Calculated properties

Task: estimate the DFT (PBE) result for NiAs-type NiTe (P63/mmc).
Answer: density of states N(E) averaged over approximately E_F ± 0.2 eV 0.636 states/eV per atom and mean magnitude of the group velocity on the Fermi surface 4.723 10⁵ m/s

Task: estimate the optB88-vdW result for Cd3 S1 Te2 (P-3m1).
Answer: density of states N(E) averaged over approximately E_F ± 0.2 eV 0.290 states/eV per atom

Task: estimate the DFT (PBEsol) result for NiAs-type NiBi (P63/mmc).
Answer: density of states N(E) averaged over approximately E_F ± 0.2 eV 0.631 states/eV per atom

Task: estimate the optB88-vdW result for Nb2 S5 (I4/mmm).
Answer: density of states N(E) averaged over approximately E_F ± 0.2 eV 0.464 states/eV per atom

Task: estimate the DFT (PBE) result for Zr3Cu4Ge2 (P-62m) (+2% uniaxial strain along [1-100]).
Answer: density of states N(E) averaged over approximately E_F ± 0.2 eV 0.388 states/eV per atom

Q: What does DFT (PBE) give for W2MoSi6 (C2/m) (-4.5% biaxial strain in the (001) plane, other dimensions held)?
A: The density of states N(E) averaged over approximately E_F ± 0.2 eV is 0.092 states/eV per atom, the strain-induced change in total energy is 108.8 meV atom⁻¹ and the mean in-plane stress (negative in compression) is -31.46 GPa.

Q: What does rVV10 give for body-centered cubic metallic lead?
A: The density of states N(E) averaged over approximately E_F ± 0.2 eV is 0.623 states/eV per atom and the mean magnitude of the group velocity on the Fermi surface is 12.35 10⁵ m/s.

Task: estimate the PW91 result for Na1 S6 Sr2 Ta1 (Fm-3m).
Answer: density of states N(E) averaged over approximately E_F ± 0.2 eV 0.767 states/eV per atom

Task: estimate the DFT (PBEsol) result for Re1 S2 Te2 W1 (P-6m2).
Answer: density of states N(E) averaged over approximately E_F ± 0.2 eV 0.352 states/eV per atom

Task: estimate the LAK result for Co1 Ge4 Ni1 Pd2 (Pm) (uniaxial strain ∥ [001]: -1.5%).
Answer: density of states N(E) averaged over approximately E_F ± 0.2 eV 0.280 states/eV per atom

Q: What does DFT (PBE) give for As1 Ga1 In1 N1 (R3m) (under 8 GPa)?
A: The density of states N(E) averaged over approximately E_F ± 0.2 eV is 0.093 states/eV per atom.

Q: What does DFT (r2SCAN) give for Cu7 Ni1 (C2/m) (+2.4% isotropic strain within the (001) plane)?
A: The density of states N(E) averaged over approximately E_F ± 0.2 eV is 0.350 states/eV per atom.

Q: What does DFT (PBEsol) give for As1 Mn2 O6 Sb1 (R3m)?
A: The density of states N(E) averaged over approximately E_F ± 0.2 eV is 0.149 states/eV per atom, the spin polarisation in the vicinity of the Fermi level is 100 % and the largest single-site spin moment (m_max) is 3.271 μ_B.

Q: What does rev-vdW-DF2 give for zinc silicon nitride (P-6m2) (at the lattice parameters of ZnGeN2)?
A: The density of states N(E) averaged over approximately E_F ± 0.2 eV is 0.431 states/eV per atom.

In experiments on unstrained Co1 Fe1 (Pm-3m), the ordered moment is 2.9 μB (for Fe, ordered alloy, neutron diffraction and magnetometer).
Task: estimate the LDA (VWN) result for Co1 Fe1 (R-3m) (at the lattice parameters of IrCo).
Answer: density of states N(E) averaged over approximately E_F ± 0.2 eV 1.253 states/eV per atom, mean magnitude of the group velocity on the Fermi surface 2.677 10⁵ m/s, spin polarisation in the vicinity of the Fermi level -71.58 % and largest single-site spin moment (m_max) 2.614 μ_B

In the lab, unstrained Au4 V1 (I4/m) shows an ordered moment of 1 μB (for V, pulsed-field magnetization).
Task: estimate the DFT (PBEsol) result for Au4 V1 (I4/m) (-1.2% isotropic strain within the (110) plane).
Answer: density of states N(E) averaged over approximately E_F ± 0.2 eV 0.976 states/eV per atom, spin polarisation in the vicinity of the Fermi level 70.73 % and largest single-site spin moment (m_max) 1.830 μ_B

Q: What does DFT (PBE) give for Ga2 Ni3 Sn2 (Cm) (uniaxial strain ∥ [100]: -1%)?
A: The density of states N(E) averaged over approximately E_F ± 0.2 eV is 0.481 states/eV per atom, the strain-induced change in total energy is 0.501 meV atom⁻¹ and the σ (uniaxial, tension positive) is -0.751 GPa.

Q: What does DFT (PBEsol) give for La1 Mg2 (Fd-3m) (at the lattice parameters of LaAl2)?
A: The density of states N(E) averaged over approximately E_F ± 0.2 eV is 0.647 states/eV per atom.

Q: What does SCAN give for Na1 Sb1 (P4/mmm) (at the lattice parameters of NaBi)?
A: The density of states N(E) averaged over approximately E_F ± 0.2 eV is 0.364 states/eV per atom and the mean magnitude of the group velocity on the Fermi surface is 10.56 10⁵ m/s.

Task: estimate the r2SCAN+SOC result for Pd1 Pt1 Si1 (P-62m) (-1.5% (0001) biaxial strain, out-of-plane dimension fixed).
Answer: density of states N(E) averaged over approximately E_F ± 0.2 eV 0.170 states/eV per atom, strain-induced change in total energy 10.62 meV atom⁻¹ and mean in-plane stress (negative in compression) -8.232 GPa

Task: estimate the optB88-vdW result for Cd2 Pt1 Zn1 (P4/mmm) (uniaxial strain ∥ [001]: -2%).
Answer: density of states N(E) averaged over approximately E_F ± 0.2 eV 0.370 states/eV per atom, mean magnitude of the group velocity on the Fermi surface 9.320 10⁵ m/s and σ (uniaxial, tension positive) -3.029 GPa

In the lab, MnPtSn (F-43m) shows an ordered moment of 3.52 μB (cubic half-Heusler, for Mn, 2 K, powder neutron diffraction).
Task: estimate the DFT (LDA) result for half-Heusler MnPtSn (F-43m).
Answer: density of states N(E) averaged over approximately E_F ± 0.2 eV 0.675 states/eV per atom, mean magnitude of the group velocity on the Fermi surface 4.797 10⁵ m/s, spin polarisation in the vicinity of the Fermi level -22.66 % and largest single-site spin moment (m_max) 3.570 μ_B

Task: estimate the DFT (r2SCAN) result for Ni1 Ru2 Si6 (Immm).
Answer: density of states N(E) averaged over approximately E_F ± 0.2 eV 0.332 states/eV per atom

Q: What does DFT (PBEsol) give for As2 Ga1 Sb1 (P-4m2) (at the lattice parameters of GaAlAs2)?
A: The density of states N(E) averaged over approximately E_F ± 0.2 eV is 0.561 states/eV per atom and the mean magnitude of the group velocity on the Fermi surface is 6.174 10⁵ m/s.